First-principles data

MgCd2S3 [Cmc21]; r2SCAN+rVV10; mean atomic volume 24.1 A^3/atom
Sr2Ti3O8 (strontium titanium oxide) [C2/m, #12]; r2SCAN; mean atomic volume 13.3 A^3/atom
B2 RhSc [Pm-3m, #221]; r2SCAN; mean atomic volume 16.6 A^3/atom; vs expt.: volume 16.45 Å³/atom (diffraction)
Y4AsTe3 [Cmmm, #65]; r2SCAN; mean atomic volume 28.3 A^3/atom